First-principles data

We ran PET-MAD-S 1.6 (machine-learned potential) on GeHf5N8 (space group R-3m, #166) (remark: without LO-TO splitting) and found that its maximum zone-center phonon frequency (no LO-TO splitting) is 836 cm⁻¹.

When CsLaS2 (space group R-3m) (+3% biaxial strain in the (0001) plane) is calculated with DFT (PBEsol) (remark: without LO-TO splitting), the maximum zone-center phonon frequency (no LO-TO splitting) is 226 cm⁻¹.

We ran r2SCAN meta-GGA on 2H-SiC (space group P63mc) (-1.5% uniaxial strain along [0001]) (remark: without LO-TO splitting) and found that its maximum zone-center phonon frequency (no LO-TO splitting) is 872 cm⁻¹. Experimentally, unstrained SiC (3-layer polytype, F-43m) has a highest zone-centre phonon of 795 cm⁻¹ (Raman).

We ran SCAN on a two-dimensional crystal of GaTe (remark: without LO-TO splitting) and found that its maximum zone-center phonon frequency (no LO-TO splitting) is 290 cm⁻¹.